Computed values

With DFT-PBE, we obtain for NiNb4Si in No. 124 a formation energy of -0.37 eV atom⁻¹. Calculations on BaSr2Ti3O9 in P-3m1 (+1% biaxial strain in the (0001) plane) with SevenNet-0 (machine-learned potential) yield an average volume per atom of 12.7 Å^3/atom. Calculations on Cu3Ca2Ba2HgO8 in No. 123 (ε_[100] = +2.4%, uniaxial) with optB88-vdW (remark: doubtful) yield a near-Fermi-level density of states (DOS, window half-width ≈ 0.4 eV) of 0.149 states/eV per atom. Calculations on Pd2SeTe in No. 187 with DFT-PBE yield a lowest zone-centre optic mode frequency (negative when imaginary) of 75.43 cm⁻¹. With r2SCAN+D3(BJ), we obtain for cesium hexafluorosilicate (Cs2SiF6) in No. 225 (uniaxial ε_[111] = +2%, ε⊥ = 0) (remark: without LO-TO splitting) a maximum zone-center phonon frequency (no LO-TO splitting) of 720 cm⁻¹. In experiments on unstrained Cs2SiF6 (Fm-3m), the highest zone-centre phonon is 723 cm⁻¹ (powder, infrared absorption in Nujol mull). With PBE0@PBE, we obtain for Si3Ge3N8 in No. 6 (+1.2% (001) biaxial strain) a calculated band-gap energy of 5.12 eV. With DFT-PBEsol, we obtain for HgCdSSe in No. 160 an average volume per atom of 26.8 Å^3/atom. Calculations on a two-dimensional crystal of titanium trichloride (TiCl3) with DFT-PBEsol yield a net spin moment of 0.25 μB per atom.